Task: estimate the DFT-HSE06 result for Cu3AsS4 (space group P-43m) (-2% uniaxial strain along [110]) (remark: doubtful).
Answer: calculated smallest direct gap 0.830 eV
Experiment gives unstrained Cu3AsS4 (Pmn21) a smallest direct gap of 1.44 eV (optical and photocurrent spectra).